Task: estimate the DFT (PBEsol) result for wurtzite GaAs in P63mc.
Answer: cell volume per atom 23 A^3/atom
As measured, GaAs (F-43m) has a volume of 22.59 Å³/atom (diffraction).

Task: estimate the SevenNet-l3i5 (machine-learned potential) result for Tl3Cu5O4 in C2, #5 (remark: doubtful: it relaxed to a cell whose proportions differ from the given one's by over 8%).
Answer: cell volume per atom 18 A^3/atom

Q: What does DFT (PBE) give for zinc-blende ZnS?
A: The cell volume per atom is 20 A^3/atom.
Experimentally, ZnS (F-43m) has a volume of 20.51 Å³/atom (diffraction).

Task: estimate the GFN1-xTB (tight binding) result for SnSi11 in C222 (at 12 GPa).
Answer: cell volume per atom 16 A^3/atom

Task: estimate the DFT (PBEsol) result for HfSi2 in P6/mmm.
Answer: cell volume per atom 16 A^3/atom
As measured, HfSi2 (Cmcm) has a volume of 16.23 Å³/atom (diffraction).

Q: What does DFT (PBEsol) give for TiZrCN in R3m?
A: The cell volume per atom is 11 A^3/atom.

Q: What does r2SCAN+SOC give for MgAu3 in P63/mmc?
A: The cell volume per atom is 17 A^3/atom.
In experiments on MgAu3 (Cmcm), the volume is 16.92 Å³/atom (diffraction).

Task: estimate the DFT (LDA) result for Ti2SiGe in Pmma (+1.5% biaxial strain in the (100) plane).
Answer: cell volume per atom 17 A^3/atom

Task: estimate the MACE-MPA-0 (machine-learned potential) result for SnSiO3 in R32, #155.
Answer: cell volume per atom 12 A^3/atom

Task: estimate the EAM (force field) result for TiCoCu2 in P4mm, #99 (+1.5% biaxial strain in the (001) plane) (remark: doubtful: it relaxed to a cell whose proportions differ from the given one's by over 8%).
Answer: cell volume per atom 13 A^3/atom

Q: What does DFT (LDA) give for ZnSn3O4 in P4mm, #99?
A: The cell volume per atom is 16 A^3/atom.

Task: estimate the DFT (PBE) result for ZrRu3C in Pm-3m, #221 (at 6 GPa).
Answer: cell volume per atom 13 A^3/atom

Q: What does PET-MAD-S 1.6 (machine-learned potential) give for In2GaPAs2 in Imm2, #44?
A: The cell volume per atom is 26 A^3/atom.

Q: What does MACE-MPA-0 (machine-learned potential) give for barium monoferrite (BaFe2S4) in I4/m, #87 (+1.6% biaxial strain in the (001) plane)?
A: The cell volume per atom is 21 A^3/atom.

Q: What does DFT (PBEsol) give for ScN in P-6m2?
A: The cell volume per atom is 11 A^3/atom.
As measured, ScN (Fm-3m) has a volume of 10.94 Å³/atom (diffraction).

Q: What does DFT (PBEsol) give for W2O3Te3 in Cmm2, #35?
A: The cell volume per atom is 29 A^3/atom.